First-principles data

trigonal hafnium tin selenide HfSn2Se6 (P-3m1, #164), neutral antisite Se on the Sn sublattice (Se(Sn)), 36 atoms per supercell / HISS / theoretical widest band gap in the vicinity of the Fermi level 1.423 eV / theoretical ε(lowest unoccupied) − ε(highest occupied) 1.423 eV
tetragonal Ta-Ru-Ni-Sn compound Ta2RuNiSn2 (I-42d, #122), Os substitutional on Ru (Os(Ru)), 1 in every 4 substituted / mTASK / theoretical widest band gap in the vicinity of the Fermi level 0.541 eV / theoretical ε(lowest unoccupied) − ε(highest occupied) 0.541 eV
Cd7S4Se2Te (R3m), neutral S-on-Se antisite (site 2 of 2), 42-atom cell / r²SCAN / theoretical widest band gap in the vicinity of the Fermi level 0.208 eV / theoretical ε(lowest unoccupied) − ε(highest occupied) 0.208 eV
wolframite-type indium orthovanadate (P2/c, #13), Na substitutional on In (Na(In)), 1 in every 4 substituted / r²SCAN (remark: doubtful) / theoretical widest band gap in the vicinity of the Fermi level 1.125 eV / theoretical ε(lowest unoccupied) − ε(highest occupied) 1.125 eV
monoclinic indium gallium aluminum arsenide InGa3Al4As8 (Pm, #6), neutral In vacancy (V(In)), 64 atoms per supercell / LDA / theoretical widest band gap in the vicinity of the Fermi level 0.422 eV / theoretical ε(lowest unoccupied) − ε(highest occupied) 0.000 eV
α-AgGaO2 (R-3m), In substituting for Ag, 1 in 13 / HISS / theoretical widest band gap in the vicinity of the Fermi level 2.154 eV / theoretical ε(lowest unoccupied) − ε(highest occupied) 2.154 eV; vs observed: undoped AgGaO2 (α, delafossite, R-3m): band gap 2.38 eV
ZnAl2O4 spinel (Fd-3m), Rh substituting for Al, 1 in 8 / r²SCAN / theoretical widest band gap in the vicinity of the Fermi level 2.704 eV / theoretical ε(lowest unoccupied) − ε(highest occupied) 2.704 eV
monoclinic ordered HfS1.5Se0.5 (Pm, #6) / TASK / theoretical widest band gap in the vicinity of the Fermi level 1.673 eV / theoretical ε(lowest unoccupied) − ε(highest occupied) 1.673 eV
orthorhombic calcium lead titanium oxide CaPbTi2O6 (Amm2, #38), neutral Ti vacancy (V(Ti)), 30 atoms per supercell / GGA-PBEsol (remark: doubtful) / theoretical widest band gap in the vicinity of the Fermi level 1.386 eV
orthorhombic rubidium zinc germanide Rb2ZnGe (Cmcm, #63) / PBE0 / theoretical widest band gap in the vicinity of the Fermi level 1.574 eV / theoretical ε(lowest unoccupied) − ε(highest occupied) 1.574 eV
MgSc2VO6 (P1) / r²SCAN (remark: doubtful) / theoretical widest band gap in the vicinity of the Fermi level 1.910 eV
monoclinic indium gallium aluminum nitride InGa5Al2N8 (Cm, #8) / WC / theoretical widest band gap in the vicinity of the Fermi level 1.840 eV / theoretical ε(lowest unoccupied) − ε(highest occupied) 1.840 eV
spinel nickel orthogermanate, Sn substitutional on Ni (Sn(Ni)), 6.25% Sn-doped / GGA-PBEsol / theoretical widest band gap in the vicinity of the Fermi level 0.420 eV / theoretical ε(lowest unoccupied) − ε(highest occupied) 0.000 eV
In3Al3P2As4 (C222), neutral As-on-Al antisite (next to 4 As), 24-atom cell / r²SCAN50 (remark: doubtful: the k-mesh, or the interpolation on it, may be too coarse) / theoretical widest band gap in the vicinity of the Fermi level 1.715 eV / theoretical ε(lowest unoccupied) − ε(highest occupied) 1.715 eV
orthorhombic Mg2SnSiN4 (P222_1, #17) / DD-RSH-CAM / theoretical widest band gap in the vicinity of the Fermi level 3.947 eV / theoretical ε(lowest unoccupied) − ε(highest occupied) 3.947 eV
Ga4Te2SeS, neutral Ga vacancy (site 5 of 8) in a sheet, 32-atom cell / HSEsol / theoretical widest band gap in the vicinity of the Fermi level 1.652 eV / theoretical ε(lowest unoccupied) − ε(highest occupied) 0.190 eV / net spin magnetic moment per cell 1 μB / largest on-site spin moment 0.347 μB
tetragonal indium gallium aluminum nitride In2Ga2AlN5 (I-4m2, #119), neutral antisite Ga on the In sublattice (Ga(In)), 50 atoms per supercell / evGW0@PBEsol / theoretical widest band gap in the vicinity of the Fermi level 1.544 eV / theoretical ε(lowest unoccupied) − ε(highest occupied) 1.544 eV
orthorhombic ordered PbSe0.5Te0.5 (Pmmn, #59), neutral interstitial F (F(i)), 32 atoms per supercell / HSE / theoretical widest band gap in the vicinity of the Fermi level 0.547 eV / theoretical ε(lowest unoccupied) − ε(highest occupied) 0.000 eV; vs observed: undoped PbSe0.5Te0.5 (alloy, Fm-3m): band gap 0.3 eV (300 K, optical gap)
trigonal scandium indium gallium nitride Sc3In2GaN6 (P-3m1, #164) / LDA / theoretical widest band gap in the vicinity of the Fermi level 0.459 eV / theoretical ε(lowest unoccupied) − ε(highest occupied) 0.459 eV
Ge4STe3 (Cm), P substituting for Te (site 1 of 4), 1 in 12 / HSE / theoretical widest band gap in the vicinity of the Fermi level 0.265 eV / theoretical ε(lowest unoccupied) − ε(highest occupied) 0.000 eV
Cs2Mn3Se4 (Ibam), neutral Mn interstitial, 36-atom cell / HISS (remark: not the ground state) / theoretical widest band gap in the vicinity of the Fermi level 1.892 eV / net spin magnetic moment per cell 63 μB / largest on-site spin moment 4.609 μB
γ-indium(II) selenide (R3m, #160), Cl substitutional on Se (Cl(Se)) (site 1 of 2), 1 in every 14 substituted / r²SCAN+D3(BJ) / theoretical widest band gap in the vicinity of the Fermi level 0.713 eV / theoretical ε(lowest unoccupied) − ε(highest occupied) 0.000 eV; vs observed: undoped InSe (R3m): band gap 1.26 eV (300 K, Photoluminescence)
cubic Ca6GeO8 (Fm-3m, #225), neutral antisite Ge on the Ca sublattice (Ge(Ca)), 30 atoms per supercell / HSE / theoretical widest band gap in the vicinity of the Fermi level 2.800 eV / theoretical ε(lowest unoccupied) − ε(highest occupied) 2.800 eV
monoclinic Mo3S2SeTe3 (Cm, #8), Fe substitutional on Mo (Fe(Mo)) (next to 1 S, 2 Se and 3 Te), 1 in every 15 substituted / HSEsol (remark: doubtful) / theoretical widest band gap in the vicinity of the Fermi level 0.490 eV / theoretical ε(lowest unoccupied) − ε(highest occupied) 0.490 eV